Calculated properties

| Crystal | Symmetry | Case | experiment | Theory | Remark | Result |
|---|---|---|---|---|---|---|
| AlCrLu₂O₆ | P4/mmm | - | - | hybrid DFT (HSE06) | not the ground state | mass density 8.502 g/cm³; average nearest-neighbor distance 1.992 Å; lattice parameter a 5.243 Å; lattice constant c 3.729 Å; mean Lu-site bond distance (CN = 12) 2.627 Å |
| N | P21 | at 4 GPa | - | r²SCAN+D3(BJ) | - | atomic volume 14.2 Å³/atom |
| C₄SiTa₂Zr | P3m1 | - | - | HISS | - | computed energy band gap 0.00 eV |
| Gd₂InPd₆ | P-3m1 | under uniaxial strain of +1.5% in the [0001] direction | - | DFT (PBEsol) | - | magnetization M 1.58 μ_B/atom |
| Ca3In2O6 | I4/mmm | at 3 GPa | - | DFT (LDA) | - | computed Eg^dir 2.111 eV |
| Cu₄Ni₃Rh | I4/mmm | under 15 GPa pressure | - | r²SCAN+rVV10 | - | magnetization M 0.25 μ_B/atom |
| wurtzite InP | P6₃mc | - | InP (F-43m): Poisson's ratio = 0.292 (isotropic average of measured elastic constants), Vickers hardness = 406 kgf/mm² (single crystal), longitudinal speed of sound = 5.16 km/s, transverse speed of sound = 3.08 km/s | DFT (PBEsol) | - | elastic tensor component C33 130.0 GPa; elastic tensor component C44 26.43 GPa; Hill-averaged Poisson ratio 0.294; Vickers hardness (empirical model) 4.818 GPa; longitudinal sound speed in the polycrystalline material 4.785 km/s; polycrystalline shear wave velocity 2.586 km/s |
| N₇Nb₂Ti₃V₂ | R3m | (0001) plane strained biaxially by +1.5% | - | PET-MAD-S 1.6 (machine-learned potential) | - | atomic volume 9.8 Å³/atom |